{"formula": "BiSrBaAsO6", "sg": "R3, no. 146", "xc": "PET-OMat-S (machine-learned potential)", "elastic constant C44 [GPa]": 22.25, "Poisson's ratio (Hill average)": 0.423, "longitudinal speed of sound in a polycrystal [km/s]": 4.666, "transverse speed of sound in a polycrystal [km/s]": 1.706, "elastic Debye temperature [K]": 235.8}
{"formula": "ZnHg2BeTe4", "sg": "R3m, no. 160", "xc": "HSE06 hybrid DFT", "calculated band gap [eV]": 0.83}
{"formula": "TlBiS2", "sg": "R-3m", "case": "at 1 GPa", "xc": "r2SCAN meta-GGA", "remark": "doubtful", "mean electronic relative permittivity": 13.01, "mean lattice thermal conductivity at 300 K [W/(m K)]": 1.314, "lattice thermal conductivity across the c axis at 300 K [W/(m K)]": 1.438, "lattice thermal conductivity along the c axis at 300 K [W/(m K)]": 1.065, "mean lattice thermal conductivity at 300 K with a single isotope of each element [W/(m K)]": 1.315, "long-wavelength refractive index (mean over directions)": 3.606, "experiment": "TlBiS2 (R-3m) at ambient pressure: thermal conductivity 0.875 W/(m K) (300 K)"}
{"formula": "W2MoSnC4", "sg": "P3m1", "xc": "r2SCAN-L", "calculated band gap [eV]": 0.00}
{"formula": "InZnZr", "sg": "P63/mmc, no. 194", "xc": "GGA-PBEsol", "volume [Å³/atom]": 18.9}
{"formula": "W4Si3Ge", "sg": "C2/m", "xc": "OFR2", "calculated band gap [eV]": 0.00}
{"formula": "Sn2Au", "sg": "Pnnm, no. 58", "case": "(010) biaxial strain, ε = +3%", "xc": "HSE06 hybrid DFT", "lowest optical phonon at the zone centre (negative if imaginary) [cm⁻¹]": 41.35}
{"formula": "Cs2MoF5", "sg": "P4/mmm", "case": "-0.75% biaxial strain in the (001) plane", "xc": "r2SCAN meta-GGA", "remark": "not the ground state", "largest spin moment on one atom [μB]": 1.942, "energy relative to the unstrained cell [meV/atom]": 0.301, "mean in-plane stress, positive in tension [GPa]": -0.282}
{"formula": "Zn4CaS4Se", "sg": "R3m, no. 160", "xc": "GGA-PBEsol", "lowest optical phonon at the zone centre (negative if imaginary) [cm⁻¹]": 10.38, "mean electronic relative permittivity": 5.907, "long-wavelength refractive index (mean over directions)": 2.430}
{"formula": "HfSi2GeO8", "sg": "Cmm2, no. 35", "xc": "DFT-LDA", "mean electronic relative permittivity": 4.154, "long-wavelength refractive index (mean over directions)": 2.038}
{"formula": "AlCuNiTi", "sg": "P-6m2, no. 187", "case": "at the lattice parameters of ZrNiCuAl", "xc": "PBEsol+DMFT", "largest lasting moment of a d shell in the paramagnet [μB]": 0.254, "largest instantaneous moment of a d shell [μB]": 1.658, "mass enhancement of the quasiparticles": 1.251}
{"formula": "Zn2BeCdS4", "sg": "R3m, no. 160", "case": "at the lattice parameters of MgBeZn2S4", "xc": "HSE12", "calculated band gap [eV]": 3.43}
{"formula": "CdBeGe2P4", "sg": "I-4, no. 82", "xc": "PET-OMAD-S (machine-learned potential)", "formation energy [eV/atom]": -0.16}
{"formula": "defect chalcopyrite cadmium gallium telluride", "sg": "I-4, no. 82", "case": "at the lattice parameters of MgGa2Te4", "xc": "HSE06 hybrid DFT", "calculated band gap [eV]": 1.95}
{"formula": "GaInO3", "sg": "Cmc21, no. 36", "case": "-1.5% [100] uniaxial strain", "xc": "r2SCAN+D3(BJ)", "calculated smallest direct gap [eV]": 2.376, "experiment": "unstrained GaInO3 (β-Ga2O3 type, C2/m): band gap 3.3 eV (approximate)"}
{"formula": "KAsF4", "sg": "C2, no. 5", "case": "(001)-plane biaxial strain: +1.5%, cell clamped out of plane", "xc": "GW (G0W0 from r2SCAN)", "calculated band gap [eV]": 8.46}